DFT results

We ran PBE+SOC on bct tin [I4/mmm, tetragonal] and found that its density of states within about 0.2 eV of the Fermi level is 0.525 states/eV per atom and its mean Fermi velocity is 15.00 10⁵ m/s. When a neutral N self-interstitial in β-germanium nitride [P63/m, hexagonal] (supercell size: 42 atoms, chemical potential limit: N-rich) is calculated with AM05 (remark: doubtful: it includes the strain energy of another functional's geometry), the defect formation energy is 4.1 eV. We ran PET-OMAD-S+D3(BJ) (machine-learned potential) on Sb2STe2 [R3m] and found that its elastic constant C44 is 38.26 GPa and its Poisson's ratio (Hill average) is 0.321. When the (010) face of ordered Zr0.5Ti0.5Si2 [Amm2, orthorhombic] (3.6-Å-thick slab) is calculated with DFT-PBE, the mean distance to the nearest neighbour is 2.434 Å, the distance between the film's outermost nuclei is 4.834 Å and the shortest distance between two atoms is 2.331 Å. When the (11-20) face of ScGaAlN3 [P3m1, trigonal] (6.4-Å-thick slab) is calculated with DFT-r2SCAN, the ionization potential is 4.8 eV. When Ta substituting for W in WO3 [P-421m] (25% Ta) is calculated with DFT-r2SCAN, the lattice constant a is 7.657 Å, the lattice constant c is 3.898 Å, the mean distance from the doped site to its 6 nearest neighbours is 1.964 Å and the change in volume per atom is 1.856 %. When a neutral Nb vacancy in TaNbN [P31m, trigonal] (27-atom supercell, referenced to the pure elements) is calculated with MACE-MPA-0 (machine-learned potential), the defect formation energy is 2.5 eV. We ran DFT (LDA) on the (001) face of rock-salt tin telluride [Fm-3m, cubic] (16.0-Å-thick slab) and found that its electron affinity is 4.1 eV. Experimentally, SnTe (cubic, Fm-3m) has an electron affinity of 4.5 eV (298 K). When aluminum metaphosphate [Cc, monoclinic] is calculated with MACE-MPA-0 (machine-learned potential), the energy of formation is -2.5 eV per atom. When As substituting for C (site 1 of 6) in TaSiC2 [P3m1] (1 in 24) is calculated with DFT-PBE, the density of states within about 0.4 eV of the Fermi level is 0.172 states/eV per atom. We ran rigid-ion Morse (force field) on MgZn5O6 [C2, monoclinic] and found that its bulk modulus is 146 GPa. We ran AM05 on the (10-10) face of Ti2CN [P-3m1, trigonal] (7.8-Å-thick slab) and found that its density of states within about 0.2 eV of the Fermi level is 0.635 states/eV per atom. We ran DFT-r2SCAN on a neutral N interstitial in γ-pentatantalum trisilicide (32-atom host supercell) and found that its density of states within about 0.4 eV of the Fermi level is 0.434 states/eV per atom. When the (11-20) surface of Al2AsSb [R3m] (6.3 Å film) is calculated with DFT-HSE06, the theoretical smallest direct gap is 0.717 eV. When ordered Sn0.25Ge0.5Si0.25O2 [P2, monoclinic] is calculated with SevenNet-l3i5 (machine-learned potential), the energy of formation is -1.8 eV per atom. When a neutral F vacancy in cubic SrF2 [Fm-3m] (24-atom cell) is calculated with r²SCAN+D3(BJ), the net spin moment of the cell is 1 μB and the largest spin moment on one atom is 0.029 μB. When Cl on the S site (site 1 of 2) in ordered PtS0.5Se0.75Te0.75 [P3m1, trigonal] (x_Cl = 25%) is calculated with r²SCAN+D3(BJ), the density of states within about 0.4 eV of the Fermi level is 0.340 states/eV per atom. We ran MACE-MPA-0 (machine-learned potential) on the (010) face of Na3In2CoO6 [C2/m, monoclinic] (14.1-Å-thick slab) and found that its surface energy is 1.2 J/m². We ran DFT-PBEsol on the (11-20) surface of ZrSiC2 [P63mc] (8.2 Å film) and found that its electron affinity is 2.8 eV. When the (11-20) face of CdHg2Te3 [P3m1, trigonal] (4.6-Å-thick slab) is calculated with DFT-PBEsol, the ionization potential is 5.1 eV. When ordered AlP0.2As0.8 [Imm2, orthorhombic] is calculated with RPBE, the hole mass (harmonic mean over directions) is 0.261 m_e. We ran DFT-PBE on Co3Ni5Ge5Si3 [Pm, monoclinic] and found that its volume is 13 Å³ per atom. We ran DFT-PBE on In2GaSb3 [P3m1] (remark: doubtful: it includes the strain energy of another functional's geometry) and found that its energy of formation is -0.1 eV per atom. When the (001) surface of WGeSi [Cmcm] (11.5 Å film) is calculated with PBEsol+SOC (remark: doubtful: it includes the strain energy of another functional's geometry), the surface energy is 2.2 J/m². When a neutral Se vacancy (next to 3 Cd and 1 Zn) in ordered Cd0.5Zn0.5S0.5Se0.5 [P3m1, trigonal] (32-atom host supercell) is calculated with HSE06@PBE, the theoretical widest gap near the Fermi level is 1.794 eV and the theoretical gap between filled and empty levels is 1.794 eV. In experiments on Cd0.5Zn0.5S0.5Se0.5 (wurtzite, P63mc), the band gap is 2.45 eV (film, 300 K, optical transmission). We ran DFT (LDA) on the (0001) face of KMo3S3 [P63/m, hexagonal] (10.9-Å-thick slab) and found that its surface energy is 1.3 J/m². We ran DFT-PBEsol on HfVO4 [Cmmm, orthorhombic] (remark: doubtful) and found that its density of states within about 0.4 eV of the Fermi level is 0.443 states/eV per atom and its spin polarisation near the Fermi level is 98.01 %. When a sheet of TaVO5 [P21/m] (1 layer) is calculated with DFT-PBE, the electron affinity is 6.8 eV. We ran DFT-HSE06 on the (10-10) face of wurtzite aluminum phosphide (10.1-Å-thick slab) and found that its electron affinity is 3.6 eV. We ran DFT-PBE on the (111) face of L12 HfRh3 (9.1-Å-thick slab) and found that its work function is 4.6 eV. We ran DFT-PBEsol on the (11-20) surface of TaP [P-6m2] (9.9 Å film) and found that its surface energy is 2.9 J/m². When the (100) face of t-zirconia (7.2-Å-thick slab) is calculated with HSE06@PBE, the electron affinity is 1.7 eV. When ZrO2 (phase not stated) is measured, the electron affinity is 2.4 eV.